Within vdW-DF3-opt2, trirutile-type nickel tantalate is found to have a lattice constant a of 4.742 Å and a lattice constant c of 9.078 Å. In the lab, it shows a = 4.722, c = 9.15 Å (tri-rutile, powder, diffraction). Within DFT (LDA), cubic perovskite potassium cobalt fluoride is found to have a lattice constant a of 3.942 Å. Experimentally, it has a = 4.069 Å (perovskite, 298 K, cubic or pseudocubic cell). CsSbS2 in P21/c was studied in HSE06+D3, where its lattice constant a equals 7.339 Å, its lattice constant b equals 9.723 Å, its lattice constant c equals 7.058 Å and its cell angle β equals 102.82 degrees. Experiment gives it a = 7.715, c = 7.059 Å (structure determination, on the paper's own axes). Within rev-vdW-DF2, α-sodium iridate is found to have a lattice constant a of 5.495 Å, a lattice constant b of 9.484 Å, a lattice constant c of 5.574 Å and a cell angle β of 109.53 degrees. Measurements on it find a = 5.427, b = 9.395, c = 5.614 Å (monoclinic honeycomb, single crystal, x-ray diffraction, on the paper's own axes). Within vdW-DF3-opt2, RhSi (rhodium silicide) in P21/c is found to have a lattice constant a of 4.594 Å, a lattice constant b of 4.582 Å, a lattice constant c of 5.591 Å and a cell angle β of 115.32 degrees. In the lab, it shows a = 4.588, b = 4.568, c = 5.535 Å (on the paper's own axes). Within HSE06+D3, B2 ZrRu in Pm-3m is found to have a lattice constant a of 3.205 Å. Measurements on ZrRu (Pm-3m) find a = 3.253 Å (diffraction). CeB4 (cerium tetraboride) in P4/mbm was studied in DFT-PBEsol, where its lattice constant a equals 7.128 Å and its lattice constant c equals 4.042 Å. In the lab, it shows a = 7.21, c = 4.09 Å (D1e). cubic GaV4Se8 was studied in vdW-DF2, where its lattice constant a equals 10.579 Å. Experiment gives GaV4Se8 (F-43m) a = 10.141 Å (cubic lacunar spinel, powder, 300 K, x-ray diffraction). Na2Ti2As2O in I4/mmm was studied in PBE0, where its lattice constant a equals 4.058 Å and its lattice constant c equals 15.261 Å. As measured, it has a = 4.07, c = 15.288 Å (anti-K2NiF4 type). cubic magnesium stannide was studied in PBE+D3, where its lattice constant a equals 6.712 Å. When it is measured, a = 6.75 Å (300 K). Within r2SCAN-L, B3 beryllium sulfide is found to have a lattice constant a of 4.863 Å. When BeS (F-43m) is measured, a = 4.85 Å (zincblende, 298 K). Nowotny chimney-ladder Mn15Si26 was studied in HSE06+D3, where its lattice constant a equals 5.424 Å and its lattice constant c equals 64.554 Å. When it is measured, a = 5.525 Å (298 K). Lu5Ge3 in P63/mcm was studied in LAK, where its lattice constant a equals 8.325 Å and its lattice constant c equals 6.241 Å. As measured, it has a = 8.24, c = 6.17 Å (hexagonal). Within DFT-r2SCAN, BiTeCl (bismuth tellurochloride) in P63mc is found to have a lattice constant a of 4.285 Å and a lattice constant c of 13.113 Å. When it is measured, a = 4.241 Å. Within BLYP, orthorhombic lanthanum rhodate is found to have a lattice constant a of 5.927 Å, a lattice constant b of 8.031 Å and a lattice constant c of 5.610 Å. As measured, LaRhO3 (Pnma) has a = 5.7, b = 7.897, c = 5.524 Å (294 K, diffraction, on the paper's own axes). Within HSEsol, Dy2S3 (dysprosium(III) sulfide) in Pnma is found to have a lattice constant a of 7.197 Å, a lattice constant b of 3.842 Å and a lattice constant c of 14.990 Å. Measurements on it find a = 10.624, b = 3.866, c = 10.444 Å (X-ray diffraction, on the paper's own axes). Mg3Sb2 (magnesium antimonide) in P-3m1 was studied in SCAN, where its lattice constant a equals 4.552 Å and its lattice constant c equals 7.221 Å. In the lab, it shows a = 4.573, c = 7.229 Å (D5_2). η-TiNi3 was studied in RPBE, where its lattice constant a equals 5.153 Å and its lattice constant c equals 8.405 Å. As measured, it has a = 5.101, c = 8.307 Å (D0_24). ThCr2Si2-type BaPd2As2 was studied in BEEF-vdW, where its lattice constant a equals 4.583 Å and its lattice constant c equals 10.527 Å. Measurements on it find a = 4.486, c = 10.315 Å (high-temperature form, ThCr2Si2 type). α-hafnium was studied in DFT-PBEsol, where its lattice constant a equals 3.159 Å and its lattice constant c equals 4.998 Å. Experimentally, it has a = 3.195, c = 5.051 Å (α, hP2, 298 K). tetragonal bismuth oxychloride in P4/nmm was studied in rVV10, where its lattice constant a equals 3.958 Å and its lattice constant c equals 7.402 Å. Measurements on it find a = 3.883, c = 7.347 Å (tetragonal). Within HSE06+D3, cadmium chromium sulfide thiospinel (remark: D3 may have made this false) is found to have a lattice constant a of 10.147 Å. Experiment gives it a = 10.21 Å (spinel). Within vdW-DF3-opt2, tongbaite (chrome carbide) is found to have a lattice constant a of 5.452 Å, a lattice constant b of 2.778 Å and a lattice constant c of 11.398 Å. In the lab, it shows a = 5.533, b = 2.829, c = 11.472 Å (diffraction, on the paper's own axes). iridarsenite (iridium diarsenide) was studied in revPBE, where its lattice constant a equals 6.159 Å, its lattice constant b equals 6.165 Å, its lattice constant c equals 6.262 Å and its cell angle β equals 112.95 degrees. Experimentally, IrAs2 (P21/c) has a = 6.055, b = 6.072, c = 6.159 Å (powder, on the paper's own axes). Within r2SCAN+rVV10, LiEuPSe4 in Ama2 is found to have a lattice constant a of 9.756 Å, a lattice constant b of 9.840 Å and a lattice constant c of 7.331 Å. Experiment gives it a = 10.559, b = 10.415, c = 6.492 Å (crystal structure refinement, on the paper's own axes). Within rVV10, Ba2SmInTe5 in Cmc21 is found to have a lattice constant a of 4.626 Å, a lattice constant b of 20.530 Å and a lattice constant c of 14.324 Å. Experimentally, Ba2SmInTe5 (Cmc21) has a = 4.535, b = 20.151, c = 14.086 Å (153 K, diffraction, on the paper's own axes). Within vdW-DF2, FePS3 in C2/m is found to have a lattice constant a of 6.080 Å, a lattice constant b of 10.654 Å, a lattice constant c of 6.939 Å and a cell angle β of 107.13 degrees. Experimentally, it has a = 5.947, b = 10.3, c = 6.722 Å (monoclinic C2/m layered, diffraction, on the paper's own axes). Ba4B11O20F in Cmc21 was studied in vdW-DF3-opt2, where its lattice constant a equals 18.857 Å, its lattice constant b equals 10.668 Å and its lattice constant c equals 8.613 Å. Experiment gives Ba4B11O20F (Cmc21) a = 18.811, b = 10.715, c = 8.603 Å (296 K, diffraction, on the paper's own axes). Th2Se5 in Pbcn was studied in RPBE, where its lattice constant a equals 8.081 Å, its lattice constant b equals 10.852 Å and its lattice constant c equals 8.089 Å. When it is measured, a = 7.922, b = 10.716, c = 7.938 Å (diffraction, on the paper's own axes). Ba3MgNb2O9 in P-3m1 was studied in DFT-PBEsol, where its lattice constant a equals 5.751 Å and its lattice constant c equals 7.059 Å. Measurements on it find a = 5.775, c = 7.088 Å (1:2 ordered hexagonal perovskite). TlCl (thallium chloride) in Pm-3m was studied in rev-vdW-DF2, where its lattice constant a equals 3.825 Å. Experimentally, it has a = 3.834 Å (CsCl type, 298 K). Ba4Ag3Ge20 in Pm-3n was studied in DFT-HSE06, where its lattice constant a equals 10.898 Å. In the lab, it shows a = 10.84 Å (diffraction).